Simulation summary

- Bi-IV, biaxially strained by -0.75% in the (100) plane: PET-OMat-S (machine-learned potential) mean atomic volume 32 Å^3/atom; vs experiment: unstrained Bi (R-3m): volume 34.99 Å³/atom (4 K, diffraction)
- NiSi2 (Fm-3m), -3% uniaxial deformation along [110]: PBEsol softest optical mode frequency at q = 0 (negative if unstable) 302.7 cm⁻¹
- PbSSeSn (Pm), biaxially strained by -2% in the (001) plane: B3PW91 calculated energy band gap 1.3 eV
- AgAl (P-6m2), biaxially strained by +2.4% in the (0001) plane: PBEsol (remark: without LO-TO splitting) highest phonon wavenumber at q = 0 (without LO–TO splitting) 258 cm⁻¹
- C4SiSn3 (P-43m): PBEsol softest optical mode frequency at q = 0 (negative if unstable) 138.5 cm⁻¹, mean high-frequency relative permittivity 9.266, static refractive index n(0) averaged over directions 3.044, birefringence (n_e − n_o) 0.000
- S8Se2Sn5 (P3m1): LDA calculated energy band gap 0.7 eV; vs experiment: SnS1.6Se0.4 (alloy, P-3m1): optical gap 1.9 eV (300 K, piezoreflectance)
- Cu2F3 (R-3c): PBEsol formation energy from the elements -1.2 eV/atom
- RuRhAl2 (P4/mmm): PBE near-Fermi-level density of states (DOS, window half-width ≈ 0.2 eV) 0.413 states/eV per atom, average v_F 5.627 10⁵ m/s